First-principles data

Mg2TiGeO6 in R3 by SevenNet-0 (machine-learned potential) => volume per atom 10.3 Å³/atom
K2WCl6 in Fm-3m by PET-OMat-S (machine-learned potential) => volume per atom 28.3 Å³/atom
BeZnS2 in P-4m2 by PBE+U => volume per atom 17.2 Å³/atom
YScInN3 in Imm2 by PET-OMat-S (machine-learned potential) => volume per atom 13.1 Å³/atom
α-quartz SiO2 by non-SCC DFTB (tight binding) => volume per atom 12.3 Å³/atom [expt.: volume 12.58 Å³/atom (298 K, diffraction)]
ordered ZnSe0.5Te0.5 in P3m1 by Stillinger-Weber (force field) => volume per atom 25.6 Å³/atom
Al2InGaN4 in Pm by DFT-PBE => volume per atom 12.2 Å³/atom
monoclinic Cr3Se4 by DFT-PBE => volume per atom 20.0 Å³/atom
ordered Hf0.2Zr0.8N in Immm by PET-OMAD-S (machine-learned potential) => volume per atom 11.7 Å³/atom
ordered YbSe0.25S0.75 in Pm-3m by DFT-r2SCAN => volume per atom 22.3 Å³/atom
CsK2Cl3 in C2/m by DFT (LDA) => volume per atom 27.1 Å³/atom
SnSb in P6_3/mmc by PET-OMAD-S (machine-learned potential) => volume per atom 28.5 Å³/atom [expt.: SnSb (Fm-3m): volume 28.79 Å³/atom (diffraction)]